Simulation summary

rhombohedral ScCu3ZnIn (R3m) | r2SCAN meta-GGA | energy of formation -0.26 eV/atom
rhombohedral Na3NO4 (R3c) | r2SCAN meta-GGA | energy of formation -1.11 eV/atom
triclinic CdAl2PoTe3 (P1) | HSE06+D3 | energy of formation -0.45 eV/atom
hexagonal CoBe3Al2 (P63/mmc) | r2SCAN meta-GGA | energy of formation -0.23 eV/atom
Ag2ZnSiO4 (I-4) | r2SCAN+rVV10 | energy of formation -1.63 eV/atom
hexagonal GdCrGe3 (P63/mmc) | r2SCAN meta-GGA | energy of formation -0.39 eV/atom
tetragonal CuInTe2 (I-42d) | r2SCAN+rVV10 | energy of formation -0.33 eV/atom; vs measured: formation enthalpy -107.1 kJ/mol
tetragonal Ba2ZnGe2OSe2S4 (P-421m) | r2SCAN meta-GGA | energy of formation -1.42 eV/atom
orthorhombic La3Tl5 (Cmcm) | r2SCAN meta-GGA | energy of formation -0.54 eV/atom
trigonal Cu2Te5I2 (P-3m1) | r2SCAN+rVV10 | energy of formation 0.04 eV/atom
tetragonal SrRu2Ge2 (I4/mmm) | r2SCAN meta-GGA | energy of formation -0.55 eV/atom
tetragonal YCuOSe (P4/nmm) | r2SCAN+rVV10 | energy of formation -2.21 eV/atom
tetragonal ZnGaAlSe4 (I-4) | r2SCAN+rVV10 | energy of formation -0.87 eV/atom
SrSmThAl6H (P3m1) | r2SCAN meta-GGA | energy of formation -0.43 eV/atom
tetragonal CaSi2 | r2SCAN meta-GGA | energy of formation -0.41 eV/atom; vs measured: CaSi2 (6-layer polytype, R-3m): formation enthalpy -113.4 kJ/mol (powder, 298 K, Knudsen effusion mass spectrometry and microbalance)
PbHgF6 (R-3) | r2SCAN meta-GGA | energy of formation -1.90 eV/atom
orthorhombic LaYAl2O6 (Pmn21) | r2SCAN meta-GGA | energy of formation -3.60 eV/atom
SrNiGe (Cmce) | r2SCAN meta-GGA | energy of formation -0.55 eV/atom
hexagonal SrMo2N3 (P-6m2) | r2SCAN+rVV10 | energy of formation -0.73 eV/atom
cubic Pt3Ga7 (Im-3m) | r2SCAN meta-GGA | energy of formation -0.56 eV/atom
tetragonal Tl2HgSnTe4 (I-42m) | r2SCAN+rVV10 | energy of formation -0.29 eV/atom
tetragonal PrRh3Ge7 (P4bm) | r2SCAN meta-GGA | energy of formation -0.43 eV/atom
NbO2Br (Pbcm) | r2SCAN+rVV10 | energy of formation -2.38 eV/atom
Tl2CdO2Cl4 (P21/m) | r2SCAN+rVV10 | energy of formation -1.05 eV/atom
orthorhombic BiSBr (Pnma) | r2SCAN+rVV10 | energy of formation -0.61 eV/atom; vs measured: formation enthalpy -168 kJ/mol (give or take 0.02, at 298 K, from decomposition pressures)
orthorhombic LaAl4 (Imma) | r2SCAN meta-GGA | energy of formation -0.34 eV/atom; vs measured: LaAl4 (phase not stated): formation enthalpy -42.2 kcal/mol (298 K)
monoclinic LaAg3O6 (C2/m) | r2SCAN+rVV10 | energy of formation -1.03 eV/atom
MgZn2-type ScRe2 | DFT (PBE) | energy of formation -0.34 eV/atom
witherite (BaCO3) (Pnma) | r2SCAN+rVV10 | energy of formation -2.50 eV/atom; vs measured: formation enthalpy -1213 kJ/mol (witherite, 298 K)
ScAlO3 (R3c) | r2SCAN meta-GGA | energy of formation -3.53 eV/atom
orthorhombic Sb2Se3 (Pnma) | r2SCAN+rVV10 | energy of formation -0.29 eV/atom; vs measured: formation enthalpy -128 kJ/mol (at 298.15 K, by direct synthesis calorimetry)
tetragonal CaHg2F6 (I4/mmm) | r2SCAN+rVV10 | energy of formation -2.53 eV/atom